Computed values

Formula	Symmetry	System	Method	Remark	Result	observed
PbGe2Br6	#166	-	B1WC	-	theoretical largest eigenvalue gap in the neighborhood of the Fermi level 2.939 eV; theoretical E_gap (HOMO-LUMO) 2.939 eV	-
MgZn7O8	C2	-	PBEsol	-	theoretical largest eigenvalue gap in the neighborhood of the Fermi level 0.894 eV; theoretical E_gap (HOMO-LUMO) 0.894 eV	-
CdCa2As2	#36	-	HSE06	-	theoretical largest eigenvalue gap in the neighborhood of the Fermi level 1.583 eV; theoretical E_gap (HOMO-LUMO) 1.583 eV	band gap 1.0 eV (UV/vis absorption)
HfSn4Se10	P-3m1	S substituting for Se (site 2 of 5), 10% S	HSE06+D3	-	theoretical largest eigenvalue gap in the neighborhood of the Fermi level 1.386 eV; theoretical E_gap (HOMO-LUMO) 1.386 eV	-
MgSb2P2O10	P1	Ge substituting for P (site 1 of 2), 1 in 6	N12-SX	-	theoretical largest eigenvalue gap in the neighborhood of the Fermi level 1.605 eV; theoretical E_gap (HOMO-LUMO) 1.152 eV; total magnetic moment per cell 1 Bohr magnetons; highest spin magnetic moment among all atomic sites 0.418 Bohr magnetons	-
α-FeSO4	-	neutral Fe on the S site, 36-atom supercell	HISS	doubtful: the result may owe much to the strain of another method's geometry	theoretical largest eigenvalue gap in the neighborhood of the Fermi level 1.343 eV; theoretical E_gap (HOMO-LUMO) 0.368 eV	-
Zn2HfO4	Imma	neutral O vacancy (next to 2 Hf and 2 Zn), 28-atom cell	DD-r2SCANH	-	theoretical largest eigenvalue gap in the neighborhood of the Fermi level 4.062 eV; theoretical E_gap (HOMO-LUMO) 4.062 eV	-
HP2-SiS2	-	Ge dopant on a Si site (site 1 of 3), sublattice concentration 1/12	evGW0@r2SCAN	-	theoretical largest eigenvalue gap in the neighborhood of the Fermi level 4.640 eV; theoretical E_gap (HOMO-LUMO) 4.640 eV	-
α-PbO	#129	Mn dopant on a Pb site, sublattice concentration 1/16	LC-ωPBE	doubtful: the run may have ended in a false, metastable or unconverged electronic or spin state	theoretical largest eigenvalue gap in the neighborhood of the Fermi level 5.347 eV; theoretical E_gap (HOMO-LUMO) 5.347 eV; total magnetic moment per cell 3 Bohr magnetons; highest spin magnetic moment among all atomic sites 2.719 Bohr magnetons	undoped PbO (litharge (α, tetragonal), P4/nmm): band gap 1.9 eV
AgScRb2F6	#148	Ti dopant on a Sc site, sublattice concentration 1/4	HSE06	-	theoretical largest eigenvalue gap in the neighborhood of the Fermi level 2.765 eV; theoretical E_gap (HOMO-LUMO) 2.539 eV; total magnetic moment per cell 1 Bohr magnetons; highest spin magnetic moment among all atomic sites 0.786 Bohr magnetons	-
WMo3Se6Te2	P-6m2	-	OFR2	-	theoretical largest eigenvalue gap in the neighborhood of the Fermi level 0.604 eV; theoretical E_gap (HOMO-LUMO) 0.604 eV	-
ordered InSe0.125S0.875	#6	P dopant on a S site (site 1 of 7), sublattice concentration 1/14	r2SCAN	-	theoretical largest eigenvalue gap in the neighborhood of the Fermi level 1.251 eV; theoretical E_gap (HOMO-LUMO) 0.000 eV	-
B5As3Sb2	#5	Sn dopant on a Sb site, sublattice concentration 1/6	PBEsol	-	theoretical largest eigenvalue gap in the neighborhood of the Fermi level 0.847 eV; theoretical E_gap (HOMO-LUMO) 0.000 eV	-
ordered Hf0.5Zr0.5O2	#109	neutral Hf on the Zr site, 48-atom supercell	PBEsol	-	theoretical largest eigenvalue gap in the neighborhood of the Fermi level 4.245 eV; theoretical E_gap (HOMO-LUMO) 4.245 eV	-
ordered BaSe0.25Te0.75	#47	-	evGW@r2SCAN	-	theoretical largest eigenvalue gap in the neighborhood of the Fermi level 2.814 eV; theoretical E_gap (HOMO-LUMO) 2.814 eV	-
lithium niobite (NbLiO2)	-	Co dopant on a Nb site, 5.56% Co doping	HISS	doubtful	theoretical largest eigenvalue gap in the neighborhood of the Fermi level 0.785 eV	-
Al3GaAs2Sb2	#115	-	HSE06	-	theoretical largest eigenvalue gap in the neighborhood of the Fermi level 1.543 eV; theoretical E_gap (HOMO-LUMO) 1.543 eV	-
MoMgF6	#12	-	EV93	-	theoretical largest eigenvalue gap in the neighborhood of the Fermi level 3.268 eV; theoretical E_gap (HOMO-LUMO) 0.252 eV	-
Mo2STe3	P3m1	neutral Te vacancy (site 2 of 3), 24-atom cell	GW (G0W0@r2SCAN)	-	theoretical largest eigenvalue gap in the neighborhood of the Fermi level 0.570 eV; theoretical E_gap (HOMO-LUMO) 0.570 eV	-
Ag2CdGeSe3Te	Cm	-	HSEsol	-	theoretical largest eigenvalue gap in the neighborhood of the Fermi level 0.700 eV; theoretical E_gap (HOMO-LUMO) 0.700 eV	-
MgLa2GeO6	R-3	Re substituting for Ge, 1 in 4	TASK	-	theoretical largest eigenvalue gap in the neighborhood of the Fermi level 2.339 eV; theoretical E_gap (HOMO-LUMO) 2.339 eV	-
ordered In0.625Al0.375P	#8	neutral In-site vacancy (site 3 of 5), 32-atom supercell	B1WC	doubtful: the moment doesn't fit the electron count, so bands are partly filled on this k-mesh	theoretical largest eigenvalue gap in the neighborhood of the Fermi level 1.047 eV; theoretical E_gap (HOMO-LUMO) 0.000 eV; total magnetic moment per cell 1.498 Bohr magnetons; highest spin magnetic moment among all atomic sites 0.327 Bohr magnetons	-
Co2BaP2O8	#148	neutral P on the Co site, 52-atom supercell	HSE06	doubtful: the cells may differ in a second way, such as a distortion that only some of them made, so their differences needn't come from the stated change	theoretical largest eigenvalue gap in the neighborhood of the Fermi level 2.008 eV	-
double perovskite LuBa2SbO6	-	-	HSE06	-	theoretical largest eigenvalue gap in the neighborhood of the Fermi level 5.406 eV; theoretical E_gap (HOMO-LUMO) 5.406 eV	-